Calculated properties

rubidium hexafluorotantalate(V) [Fm-3m], +2% uniaxial strain along [001] by HSE06 hybrid DFT -> calculated bandgap energy 8.79 eV
HfTi2Zn [P4/mmm] by PET-MAD-S 1.6 (machine-learned potential) (remark: doubtful: it relaxed to a cell whose proportions differ from the given one's by over 8%) -> mean atomic volume 17.8 Å3/atom
HfTi3 [P4/mmm] by r2SCAN meta-GGA -> mean atomic volume 18.6 Å3/atom
YCuNiGe2 [I-4m2] by r2SCAN+rVV10 (remark: doubtful: it includes the strain energy of another functional's geometry) -> formation enthalpy -0.67 eV/atom
monoclinic Y2O3 [C2/m], +0.75% uniaxial strain along [100] by GGA-PBEsol -> lowest q = 0 optical phonon frequency ν_opt (minus sign if imaginary) 90.68 cm⁻¹
SrCu2SiAs [I4mm] by r2SCAN+rVV10 -> mean atomic volume 17.6 Å3/atom
Ruddlesden-Popper Ba2ZrO4 [I4/mmm], at 3 GPa by r2SCAN meta-GGA -> lowest q = 0 optical phonon frequency ν_opt (minus sign if imaginary) 89.29 cm⁻¹, relative permittivity εr (electronic contribution, averaged over directions) 4.177, direction-averaged n(0) 2.044, optical anisotropy Δn (ne − no) 0.036
gamma-Si3N4 [Fd-3m], +4.5% uniaxial strain along [111], other dimensions held by LAK -> E_strain 38.77 meV atom⁻¹, uniaxial normal stress (compression negative) 32.29 GPa
Ga3AlPAs3 [Amm2] by HSE06 hybrid DFT (remark: without LO-TO splitting) -> maximum zone-center phonon frequency (no LO-TO splitting) 382 cm⁻¹
Nb4AsP3 [Pmm2] by r2SCAN meta-GGA -> density of states N(E) averaged over approximately EF ± 0.2 eV 0.120 states/eV per atom
CMo2 [P-3m1], +1.5% biaxial strain in the (10-10) plane by r2SCAN meta-GGA -> mean atomic volume 12.7 Å3/atom
Mg2CdZn2S5 [I-4m2] by OFR2 -> average electron effective mass 0.22 m0
Ga3B2P5 [Imm2] by PET-MAD-S 1.6+D3(BJ) (machine-learned potential) -> Debye temperature (elastic) 582.4 K
RbNaGe2H6 [Pm] by r2SCAN meta-GGA -> mean atomic volume 17.4 Å3/atom
Ti2Ru3PtAl2 [P4/mmm] by GGA-PBEsol -> bulk modulus 225 GPa
BaPdAlIn [R3m], on the lattice of BaPdZnIn by GGA-PBEsol (remark: without LO-TO splitting) -> maximum zone-center phonon frequency (no LO-TO splitting) 272 cm⁻¹
V4FeW3 [Im-3m], +5.4% shear strain between [110] and [001] by GGA-PBEsol -> density of states N(E) averaged over approximately EF ± 0.2 eV 0.545 states/eV per atom, E_strain 10.44 meV atom⁻¹, shear stress 4.920 GPa
Pt2Se2ClF3 [P1] by rVV10 -> formation enthalpy -0.94 eV/atom
Ni2SnO4 [Fd-3m], on the lattice of Ni2GeO4 by GGA-PBEsol -> lowest q = 0 optical phonon frequency ν_opt (minus sign if imaginary) 127.5 cm⁻¹
Li2O [Fm-3m], +1.6% biaxial strain in the (110) plane by r2SCAN meta-GGA -> mean atomic volume 8.2 Å3/atom [observed: unstrained Li2O (Fm-3m): volume = 8.26 Å³/atom (diffraction)]
BeTe [F-43m], +1.5% biaxial strain in the (111) plane, other dimensions held by PET-OMAD-S+D3(BJ) (machine-learned potential) -> E_strain 4.611 meV atom⁻¹, avg. in-plane stress (+ = tension) 2.244 GPa
ZnInAlS4 [I-4], -1.5% biaxial strain in the (100) plane by HSE06 hybrid DFT -> mean atomic volume 22.6 Å3/atom
MnFeSn2 [Fm-3m] by PET-OMat-S (machine-learned potential) -> polycrystalline longitudinal elastic wave velocity vl 4.005 km s⁻¹, transverse wave speed cT in a polycrystalline solid 1.800 km s⁻¹, Debye temperature (elastic) 242.5 K
BaMnSO [P21/m], +2% biaxial strain in the (010) plane by LDA+U -> largest local magnetic moment (spin contribution) 4.464 μ_B
Gd3RhZn2 [P4/mmm] by HSE06 hybrid DFT -> elastic tensor component C13 51.04 GPa, elastic tensor component C33 89.51 GPa, elastic tensor component C44 26.67 GPa, largest local magnetic moment (spin contribution) 7.397 μ_B, Poisson's ratio (Voigt–Reuss–Hill average) 0.406, polycrystalline longitudinal elastic wave velocity vl 3.188 km s⁻¹
Sn5GeSi3C [Cm] by HISS -> mean atomic volume 24.3 Å3/atom
PdS2F [C2221] by HSE06 hybrid DFT -> calculated bandgap energy 0.00 eV
Sn2Te2Se [C2/m] by rVV10 -> density of states N(E) averaged over approximately EF ± 0.4 eV 0.540 states/eV per atom
Sc2YAlO6 [R-3] by LC-ωPBE -> calculated bandgap energy 11.77 eV
HfNbP2 [R3m] by MACE-MPA-0 (machine-learned potential) -> formation enthalpy -1.04 eV/atom
W2Ru3Ag3 [Amm2] by GGA-PBEsol -> mean atomic volume 15.0 Å3/atom
Hf7TiN4 [Imm2] by GGA-PBEsol -> density of states N(E) averaged over approximately EF ± 0.4 eV 0.433 states/eV per atom, highest Γ-point phonon frequency of the simulation cell 583.5 cm⁻¹